With PBEsol, we obtain for BeLiO4V in I-4 (+2.25% (100) biaxial strain, out-of-plane dimension fixed) a lowest optical phonon at the zone centre (negative if imaginary) of 207.2 cm⁻¹, a mean electronic relative permittivity of 3.470 and a long-wavelength refractive index (mean over directions) of 1.863.

Calculations on CuGaZn2 in Pmm2 with r²SCAN yield a density of states within about 0.2 eV of the Fermi level of 0.216 states/eV per atom, a mean Fermi velocity of 10.19 10⁵ m/s, a Drude plasma energy (mean over directions) of 7.402 eV and a resistivity times mean free path, ρλ (mean over directions) of 11.22 10⁻¹⁶ Ω m².

With HSE06, we obtain for C3Mg2 in C2/m (+1.5% isotropic strain within the (100) plane) a lowest optical phonon at the zone centre (negative if imaginary) of 220.8 cm⁻¹.

Calculations on O9Sc4Sr3 in R3 with PBEsol (remark: doubtful) yield a hole mass (harmonic mean over directions) of 1.594 m_e.

With HSE06, we obtain for ordered BaAl1.5Ga0.5O4 in P1 a formation energy of -2.9 eV/atom.

With HSE06, we obtain for BiSbGeO5 in Cm (remark: doubtful: it includes the strain energy of another functional's geometry) an energy of mixing from Bi2GeO5 and Sb2GeO5 in the Cmc21 structure of 3.864 meV/atom.

With r²SCAN, we obtain for ordered NaCaAs0.75P0.25 in P-43m a static dielectric constant of 9.

Calculations on SiV5 in Cmmm with TM yield a density of states within about 0.2 eV of the Fermi level of 0.920 states/eV per atom.

With r²SCAN, we obtain for LuTaGe4 in Amm2 a volume of 18 Å³/atom.

Calculations on LiCd2GaTe4 in I-42m (at 1.5 GPa) with HSE06 yield a computed band gap of 2.2 eV.

When CuInSe2 (I-42d) is measured, the volume is 24.30 Å³/atom (293 K, diffraction). Calculations on CuAu-type CuInSe2 with PBEsol yield a volume of 24 Å³/atom.

Calculations on CSnYZr in P-3m1 with HSE06 yield a formation energy of -0.8 eV/atom.

Calculations on SnSi5 in I-4m2 (at 3 GPa) with mBJ yield a computed band gap of 0.8 eV.

Calculations on AgBr2Rb in P4/nmm with r²SCAN yield a volume of 34 Å³/atom.

Calculations on Ag2Ge2Sr in I4/mmm (constrained to the SrNi2Ge2 lattice) with r²SCAN yield a resistivity at 300 K of 7 μΩ cm.

Calculations on TiZrGe in Ima2 with PBEsol yield a lowest optical phonon at the zone centre (negative if imaginary) of 123.4 cm⁻¹, an electron-phonon coupling constant λ of 0.252 and an electrons' mean free path at 300 K of 6.995 nm.